{"compound": "AlN (aluminum nitride)", "system": "+2% biaxial strain in the (0001) plane", "experimental value": "unstrained AlN (P63mc): band gap = 6.02 eV (298 K, direct)", "method": "HSE06@PBE", "calculated lowest direct band-gap energy E_dir [eV]": 5.108}
{"compound": "hexagonal tantalum diboride", "method": "LDA", "electronic density of states near the Fermi level (within about 0.2 eV) [states/eV per atom]": 0.330, "Fermi-surface average of vF [10⁵ m/s]": 8.871}
{"compound": "Ti₃Ru₂Os intermetallic", "space_group": "P3̄m1, No. 164", "method": "PET-OMAD-S (machine-learned potential)", "polycrystalline shear modulus in the Voigt-Reuss-Hill approximation [GPa]": 108.3, "Hill-averaged Young's modulus [GPa]": 278.4, "highest zone-center phonon frequency of the computed cell [1/cm]": 277.4, "energy of mixing ΔE_mix (reference states: TiOs and TiRu, both in space group Pm3̄m) [meV atom⁻¹]": 0.266, "Poisson's ratio (Voigt–Reuss–Hill average)": 0.285, "polycrystalline longitudinal sound velocity [km/s]": 5.866}
{"compound": "TiOS", "space_group": "P213", "system": "on the lattice of ZrOS", "method": "mBJ", "calculated lowest direct band-gap energy E_dir [eV]": 2.310}
{"compound": "KLiTe", "space_group": "P4/nmm", "system": "-1% uniaxial strain along [001]", "experimental value": "unstrained KLiTe (P4/nmm): volume = 30.12 Å³/atom (diffraction)", "method": "LDA", "volume [Å^3/atom]": 27}
{"compound": "ReSTe", "space_group": "F4̄3m, No. 216", "experimental value": "a = 10.057 Å (diffraction)", "method": "GGA-PBEsol", "lattice parameter a [Å]": 10.03, "ρ [g/cm3]": 9.103, "mean distance to the closest neighbouring atom [Å]": 2.487}
{"compound": "Mg₈Si₃Ge", "space_group": "Pm3̄m, No. 221", "method": "GGA-PBEsol", "incompressibility [GPa]": 55}
{"compound": "antifluorite Li2Te", "space_group": "Fm-3m", "system": "+1.2% uniaxial strain along [111]", "experimental value": "unstrained Li2Te (antifluorite, Fm-3m): a = 6.517 Å; unstrained Li2Te (fluorite, Fm-3m): density = 3.39 g/cm³ (X-ray)", "method": "GGA-PBEsol", "lattice parameter a [Å]": 6.464, "ρ [g/cm3]": 3.480, "mean distance to the closest neighbouring atom [Å]": 2.794, "smallest first-neighbour distance of tellurium [Å]": 2.794, "longest Te–neighbour distance in the first coordination sphere [Å]": 2.816, "average Poisson strain [%]": -0.220}
{"compound": "ScAlN₂ (scandium aluminum nitride)", "space_group": "P4/mmm, No. 123", "system": "+2.4% uniaxial strain along [110]", "method": "GGA-PBE", "volume [Å^3/atom]": 10}
{"compound": "Sr₂CaN₂ (strontium calcium nitride)", "space_group": "I4/mmm, No. 139", "method": "r²SCAN", "ρ [g/cm3]": 3.613, "mean distance to the closest neighbouring atom [Å]": 2.456, "lattice parameter a [Å]": 3.823, "lattice parameter c [Å]": 15.31, "mean bond length between the Ca site and its 2 nearest neighbours [Å]": 2.297}
{"compound": "cubic Laves phase yttrium dialuminide", "method": "LDA", "electronic density of states near the Fermi level (within about 0.2 eV) [states/eV per atom]": 0.643}
{"compound": "TiNbCN", "space_group": "P4/mmm, No. 123", "method": "GGA-PBEsol", "volume [Å^3/atom]": 10}